Simulation summary

Hf-Mn-Fe-Co compound Hf4Mn2Fe3Co3 [P-1, triclinic] | PBEsol | computed energy gap: 0.00 eV
GaBN2 [P-6m2], at 3 GPa | r²SCAN+D3(BJ) | computed energy gap: 1.31 eV
HgCdSeTe [P-4m2, tetragonal] | PBE0-1/3 | computed energy gap: 1.57 eV
MoSi3C4 [Pmm2, orthorhombic], ordered variant in Pmm2 | r2SCAN | computed energy gap: 0.00 eV
CS2 (carbon bisulfide) [Cmce, orthorhombic], -2.4% biaxial strain in (001), no Poisson relaxation | HSE06+D3 | computed energy gap: 4.18 eV
S (elemental sulfur) [C2/c, monoclinic], +1.5% (100) biaxial strain | vdW-DF-C09 | computed energy gap: 2.08 eV [experimental value: unstrained S (orthorhombic, Fddd): band gap = 2.6 eV]
titanium ruthenium oxide (TiRuO3) [R3c, rhombohedral] | evGW0@r²SCAN | computed energy gap: 1.13 eV
Li4Sn2S5O [Cm, monoclinic] | rev-vdW-DF2 | computed energy gap: 0.72 eV
lithium zinc aluminum oxide (LiZn2AlO4) [I-42m, tetragonal] | r²SCAN0 | computed energy gap: 5.38 eV
Ag3NbS3Te [R3m, rhombohedral], lattice fixed to that of Ag3VS3Te | HSE06 | computed energy gap: 2.28 eV
HfPtS3Te [P3m1], +3% uniaxial strain along [0001] | HSE12s | computed energy gap: 0.86 eV
La3TiO4Cl5 [Pnma, orthorhombic] | LDA | computed energy gap: 3.48 eV
hafnium zirconium tin sulfide (HfZrSn2S8) [P2/m, monoclinic], [100], [010] shear strain component = +4.5% | HSE06+D3 | computed energy gap: 1.06 eV
Zn2Cd2S2SeTe [C2, monoclinic] | PBE0 | computed energy gap: 2.65 eV
Sc3AsS3 [Cm] | PBEsol | computed energy gap: 1.53 eV
Re2SSeTe2 [R3m, rhombohedral] | HSE06 | computed energy gap: 0.00 eV
CaSnO3 (calcium metastannate) [R-3, rhombohedral], -1.5% (0001) biaxial strain | PBEsol | computed energy gap: 3.23 eV [experimental value: unstrained CaSnO3 (R-3): band gap = 4.4 eV (powder, optical absorption)]
WF4 (tungsten(IV) fluoride) [I4/mmm, tetragonal] | r2SCAN | computed energy gap: 0.00 eV
Zr-Ir compound Zr2Ir [I4/mcm, tetragonal] | r2SCAN | computed energy gap: 0.00 eV [experimental value: band gap = 0 eV (a metal, no gap)]
barium indium oxide (BaIn2O4) [P2_1/m, monoclinic], +1.6% biaxial strain in (100), no Poisson relaxation | TPSSh | computed energy gap: 3.10 eV [experimental value: unstrained BaIn2O4 (monoclinic, P21/c): band gap = 2.8 eV (powder, diffuse reflectance)]
PbRuO3 [P21/m] | HSEsol | computed energy gap: 1.16 eV
platinum gallium germanide (Pt6GaGe) [I-42m, tetragonal], +1.6% biaxial strain in (001), no Poisson relaxation | HSE06 | computed energy gap: 0.00 eV
sodium selenide (Na2Se5) [C2/m, monoclinic], [001], [010] shear strain component = +1.5% | evGW0@r²SCAN | computed energy gap: 1.40 eV
RbB3S5 [P1] | HSE06 | computed energy gap: 3.60 eV